DFT results

B_Se in nickel diselenide (NiSe2) in Pa-3 (on 1 of 16 sublattice sites) was studied in DFT-PBE, where its mean density of states in a window of roughly ±0.4 eV centred on EF equals 0.572 states/eV per atom.
The (11-20) surface plane of ordered Si0.25Ge0.75 in R3m (H-terminated 8.0 Å slab) was studied in HSE06@PBE, where its ionization potential equals 4.88 eV.
The (010) surface plane of NiPdSi2 in P21/m (10.2 Å slab) was studied in DFT-PBEsol, where its workfunction equals 4.83 eV.
Within MACE-MPA-0 (machine-learned potential), ScLuSiGeO7 in P1 is found to have a heat of formation of -3.08 eV/atom.
Within DFT-PBEsol, a (100)-oriented film of titanium(IV) oxide (TiO2) (thickness ≈ 9 Å, Te substituted for the outermost O) is found to have a mean density of states in a window of roughly ±0.2 eV centred on EF of 0.425 states/eV per atom.
Within HSE03, a 2D form of I-copper tungsten sulfide in I-42m (N = 4 layers) is found to have a calculated electronic band gap of 2.22 eV. Measurements on Cu2WS4 (I-42m) find an optical gap of 2.1 eV (roughly, at an unstated temperature, by diffuse reflectance, on a powder).
Within DFT-PBEsol, the (10-10) surface plane of B4 magnesium monoxide (8.6 Å slab) is found to have an E_surf of 1.38 J/m². In experiments on MgO (Fm-3m), the mean surface energy is 1 J/m² (298 K).
Within DFT (LDA), the (100) surface plane of ZrBaGe2 in Pmn21 (5.8 Å slab) is found to have a mean density of states in a window of roughly ±0.2 eV centred on EF of 0.521 states/eV per atom.
Within r2SCAN+rVV10, the (001) surface of rock-salt PbTe in Fm-3m (19.7 Å film) is found to have an ionization potential of 4.87 eV. Experimentally, PbTe (Fm-3m) has an ionisation energy of 5 eV (photoemission threshold).
A neutral W vacancy in δ-WN in P-6m2 (36-atom cell, W-rich) was studied in DFT-PBE, where its E_form equals -3.08 eV.
Sc3BTl in Pm-3m was studied in DFT-PBEsol, where its average volume per atom equals 19.9 Å^3/atom. When it is measured, the volume is 18.47 Å³/atom (diffraction).
Te_Cl in BaK3Se2Cl in P4/mmm (on 1 of 4 sublattice sites) was studied in DFT-r2SCAN, where its calculated width of the largest electronic gap close to EF equals 1.591 eV and its calculated E_LUMO − E_HOMO equals 0.000 eV.